Computed values

crystal; symmetry; case; method; result; observed
Hf2Zr2S5Te3; Pm; -1.2% uniaxial strain along [001]; r²SCAN+D3(BJ); "density of states within about 0.4 eV of the Fermi level 0.146 states/eV per atom; energy relative to the unstrained cell 1.332 meV/atom; uniaxial stress, positive in tension -1.274 GPa"; -
tetragonal La3ZrIr2Rh2; P4mm, #99; -; PET-OMAD-S (machine-learned potential); lowest optical phonon at the zone centre (negative if imaginary) 20.27 cm⁻¹; -
AcCd2BiO6; R3; R3 order with 71% unlike pairs; HSE06; theoretical band gap 2.29 eV; -
orthorhombic MgHg2SeTe2; Immm, #71; with the lattice vectors of MgCd2SeTe2; HSEsol; theoretical band gap 0.00 eV; -
orthorhombic MnCoNi14; Amm2, #38; -; MACE-MPA-0 (machine-learned potential); energy of formation -0.01 eV per atom; -
TaN; P-62m; -; TPSS; volume 11.5 Å³ per atom; volume = 11.34 Å³/atom (diffraction)
trigonal VCrN; P-31m, #162; -; r²SCAN+rVV10; density of states within about 0.4 eV of the Fermi level 0.870 states/eV per atom; -
orthorhombic CO2; Cmce, #64; -; r²SCAN+D3(BJ); "onset of strong absorption (10 per μm) 8.411 eV; reflectance at 589 nm 4.676 %; refractive index at 589 nm 1.552; extinction coefficient at 589 nm 0.000; refractive index at 193 nm 1.775; extinction coefficient at 193 nm 0.000"; CO2 (solid, Pa-3): refractive index = 1.41 (at 589 nm)
Pb2STe; R3m; -1% biaxial strain in the (0001) plane; PBEsol; "energy relative to the unstrained cell 1.371 meV/atom; mean in-plane stress, positive in tension -0.736 GPa"; -
rhombohedral PtS2; R-3m, #166; 4 GPa; LDA; volume 19.5 Å³ per atom; PtS2 (P-3m1) at ambient pressure: volume = 18.26 Å³/atom (diffraction)
Na2CdCl4; C2/m; -; PBEsol+D3(BJ); mean electron mass 0.38 electron masses; -
Au2CuSn; R3m; -; r²SCAN; "density of states within about 0.2 eV of the Fermi level 0.329 states/eV per atom; mean Fermi velocity 10.10 10⁵ m/s"; -